Computed values

KFeO₂ (potassium monoferrite) (Fd3̄m) by PET-OMat-S (machine-learned potential) (remark: not the ground state) → volume 20.1 Å³ per atom; vs observed: KFeO2 (Pbca): volume = 15.55 Å³/atom (diffraction)
GeSi₄Sn₃ (Cmm2), (001) in-plane biaxial strain of +0.8% by PET-OMAD-S (machine-learned potential) → volume 25.5 Å³ per atom
LuAlHfO5 (Amm2), at 6 GPa by AM05 → volume 12.6 Å³ per atom
Al₂Co (P3̄m1), at a pressure of 2 GPa by MACE-MPA-0 (machine-learned potential) → volume 13.3 Å³ per atom
CdMgTe₂ (P3m1) by MACE-MPA-0 (machine-learned potential) → volume 35.8 Å³ per atom
MgZnO2 (Cm), -1.5% uniaxial strain along [100] by PBE → volume 12.2 Å³ per atom
V (vanadium metal) (Im3̄m) by PBE → volume 13.5 Å³ per atom; vs observed: volume = 13.89 Å³/atom (diffraction)
CoCuNi₂ (P4mm) by MACE-MPA-0 (machine-learned potential) → volume 11.2 Å³ per atom
FeCo7 (Fmmm), -2% biaxial strain in the (010) plane by EAM (force field) → volume 11.1 Å³ per atom
C₅NNb₂Ta₂V₂ (Pm), (001) in-plane biaxial strain of -1% by PET-OMat-S (machine-learned potential) → volume 11.2 Å³ per atom
B2 LaMg by r²SCAN+D3(BJ)-ATM → volume 30.8 Å³ per atom; vs observed: volume = 31.05 Å³/atom (diffraction)
CuPt-ordered GaInP₂, +0.5% strain applied along the [0001] axis by PBEsol → volume 22.8 Å³ per atom
Ge₃Si₇ (Imm2) by GFN1-xTB (tight binding) → volume 22.7 Å³ per atom
Ba₂O₉SrTi₃ (P4mm) by SevenNet-0 (machine-learned potential) → volume 13.2 Å³ per atom
TiOF₂ (titanyl fluoride) (P4/mmm), at a pressure of 6 GPa by PBE → volume 13.7 Å³ per atom
CoFe₃Ni₂ (P3m1) by EAM (force field) → volume 11.5 Å³ per atom
GeF₂ (germanium(II) fluoride) (Pnma), (010) in-plane biaxial strain of +3% by PBE+D3(BJ) → volume 17.2 Å³ per atom; vs observed: unstrained GeF2 (P212121): volume = 16.73 Å³/atom (diffraction)
HfO₆Sr₂Zr (P4/mmm), at a pressure of 4 GPa by PBEsol → volume 13.6 Å³ per atom
AlFeLa₂O₆ (R3̄) by CHGNet 0.3.0 (machine-learned potential) (remark: not the ground state) → volume 11.8 Å³ per atom
Cd₅HgSe₃Te₃ (Cm) by PBEsol → volume 31.3 Å³ per atom
AsAu₄F (P4̄3m) by PET-MAD-S 1.6 (machine-learned potential) → volume 23.9 Å³ per atom
As₂GaIn (P3m1) by PBEsol+D3(BJ) → volume 24.8 Å³ per atom
N₄NbW₂Zr (Pmm2), (001) in-plane biaxial strain of -0.5% by PET-OMat-S (machine-learned potential) → volume 10.7 Å³ per atom
C₂HfTa (Cm) by PBE → volume 11.8 Å³ per atom